Calculated properties

compound	space group	system	method	calculated E$_{g}$^dir [eV]	experiment
cesium rhodium selenide CsRhSe$_{2}$	P-3m1, #164	-	HLE17	1.452	-
KTlPb2Br6	R3	-	B3PW91	3.572	-
lithium strontium iodide Li$_{2}$SrI$_{4}$	C2/m, #12	keeping the Li$_{2}$CaI$_{4}$ lattice	evGW0@r2SCAN	6.641	-
Zr$_{2}$N$_{2}$O	I4/mmm, #139	-	PBEsol+U	1.819	-
AgCu2PS4	Pmn21	+1.6% uniaxial strain along [010]	GW (G0W0@HSE06)	2.524	-
AcZn2PN4	I-42m	+2.25% biaxial strain in the (100) plane	r2SCAN+rVV10	2.072	-
SrTiN2	P4/nmm	-	GW (G0W0@PBE)	1.961	band gap = 1.63 eV (polycrystal, optical absorption edge)
lithium barium copper antimonide LiBa$_{2}$CuSb$_{2}$	P-6m2, #187	-	HSE12s	0.978	-
strontium zirconium lead oxide SrZrPbO$_{5}$	P-1, #2	keeping the CaZrPbO$_{5}$ lattice	HSE06 hybrid DFT	3.055	-
rock-salt barium oxide	-	(001)-plane biaxial strain: +1.2%	HSE06 hybrid DFT	3.196	unstrained BaO (NaCl type, Fm-3m): smallest direct gap = 3.98 eV (single crystal, 2 K, direct gap at X point)
scandium aluminum nitride Sc$_{2}$AlN$_{3}$	Pmmm, #47	-	SCAN0	2.441	-
silicon phosphide (SiP)	C2/m, #12	-	vdW-DF3-opt2	0.899	SiP (Cmc21): band gap = 1.71 eV
LaSrAsS	R3m, #160	-	DFT (PBEsol)	0.807	-
In$_{3}$AsS$_{3}$	Cm, #8	uniaxial strain ε = +1.5% along [001]	r2SCAN meta-GGA	0.728	-
GeSi$_{3}$	Cmcm, #63	-	GW (G0W0@HSE06)	1.292	-
In$_{2}$Si$_{2}$S$_{3}$O$_{3}$	P1, #1	uniaxial strain ε = -1% along [001]	B3PW91	3.244	-
magnesium mercury sulfide Mg$_{3}$HgS$_{4}$	P-43m, #215	uniaxial strain ε = -1.5% along [001]	DFT (PBEsol)	1.857	-
beta-silicon nitride	-	pressurized to 9 GPa	HSE06 hybrid DFT	6.174	Si3N4 (c (cubic), Fd-3m) at ambient pressure: band gap = 4.8 eV
BSi$_{2}$P	I-42d, #122	pressurized to 8 GPa	WC	0.149	-
RbClF	I4/mmm, #139	keeping the KClF lattice	BLYP	2.758	-
BaPbF6	R-3m	on the lattice of BaMoF6	DFT (PBEsol)	3.199	-
hafnium triselenide (HfSe$_{3}$)	P2$_{1}$/m, #11	(001)-plane biaxial strain: -1.5%	HISS	1.427	-
magnesium mercury zinc selenide Mg$_{2}$HgZn$_{5}$Se$_{8}$	P3m1, #156	keeping the Mg$_{2}$HgZn$_{5}$S$_{8}$ lattice	PBEsol+D3(BJ)	1.056	-
orthorhombic zinc silicon nitride	Pna2$_{1}$, #33	strained +5.4% in shear between [001] and [100]	optB86b-vdW	3.648	-